According to EAM (force field), orthorhombic Ti6TaAl5 (space group Cmmm, No. 65) has a lowest optical phonon at the zone centre (negative if imaginary) of 14.99 cm⁻¹.
At the GGA-PBEsol level, hexagonal Ba5Al6 (space group P-6m2, No. 187) shows a bulk modulus of 30 GPa.
According to LDA, Mo (space group Im-3m) (-1.5% biaxial strain in the (111) plane) has a density of states within about 0.2 eV of the Fermi level of 0.626 states/eV per atom and a mean Fermi velocity of 7.954 10⁵ m/s.
According to HSE06, U3Si (space group I4/mcm) has a volume of 19 Å³/atom. In the lab, it shows a volume of 19.77 Å³/atom (diffraction).
According to WC, Ba4Ga3Si (space group Pmm2) has a calculated band gap of 0.0 eV.
At the vdW-DF-C09 level, orthorhombic TaZr2C (space group Cmmm, No. 65) (keeping the TaTi2C lattice) shows a density of states within about 0.2 eV of the Fermi level of 0.542 states/eV per atom and a mean Fermi velocity of 4.487 10⁵ m/s.
At the r²SCAN level, rhombohedral Ti2CoNiSi2 (space group R3m, No. 160) (under biaxial strain of +3% in the (0001) plane) shows an energy relative to the unstrained cell of 16.72 meV/atom and a mean in-plane stress, positive in tension of 5.919 GPa.
At the PBEsol+DMFT level, tetragonal CoNi6Sb (space group P4/mmm, No. 123) (under biaxial strain of +1% in the (110) plane, other dimensions fixed) shows a largest lasting moment of a d shell in the paramagnet of 1.567 μB and a largest instantaneous moment of a d shell of 1.859 μB.
According to GGA-PBEsol, tetragonal CrPt5 (space group P4/mmm, No. 123) (under biaxial strain of +0.5% in the (001) plane) has a volume of 14 Å³/atom.
At the GGA-PBEsol level, orthorhombic Cs3KPd2H4 (space group Amm2, No. 38) shows a bulk modulus of 15 GPa.
According to rev-vdW-DF2, trigonal ordered InSe0.5S0.5 (space group P-3m1, No. 164) (remark: without LO-TO splitting) has a highest zone-center phonon frequency of 267 cm-1.
At the SevenNet-l3i5 (machine-learned potential) level, rhombohedral Ti2CoCuAl4 (space group R-3m, No. 166) shows a bulk modulus of 121 GPa.